[rev-vdW-DF2] LuGeTe3 (space group P-31m): mean atomic volume = 33.2 Å³/atom
[DFT-r2SCAN] Al2SbAs (space group P4/mmm), +2.4% uniaxial strain along [110]: mean atomic volume = 21.3 Å³/atom
[DFT-HSE06] zinc gallium selenide (ZnGa2Se4) (space group P-42m, No. 111): mean atomic volume = 24.3 Å³/atom
[DFT-PBEsol] BaAuZn3 intermetallic (space group I4mm, No. 107): mean atomic volume = 21.4 Å³/atom
[DFT-PBEsol] Nb2NiSi2 (space group P4/mbm): mean atomic volume = 14.1 Å³/atom
[CAM-B3LYP] SrCaS6 (space group P-4): mean atomic volume = 22.3 Å³/atom
[r2SCAN-L] aluminum niobium oxide (AlNbO4) (space group F-43m, No. 216): mean atomic volume = 23.6 Å³/atom
[DFT-PBEsol] Fe2Co2Al intermetallic (space group R-3m, No. 166): mean atomic volume = 11.2 Å³/atom
[DFT-PBEsol] CsBrCl2 (space group R-3m, No. 166): mean atomic volume = 32.1 Å³/atom
[DFT-PBEsol] scandium yttrium gallium nitride (Sc3Y2GaN6) (space group P-6m2, No. 187): mean atomic volume = 14.2 Å³/atom
[BLYP] chromium sulfide (CrS) (space group P63/mmc, No. 194) (remark: not the ground state; doubtful): mean atomic volume = 16.9 Å³/atom; vs experimental value: volume = 14.81 Å³/atom (diffraction)
[DFT-HSE06] RhGeO4 (space group Cmmm, No. 65), uniaxial [010] strain of +1%: mean atomic volume = 9.9 Å³/atom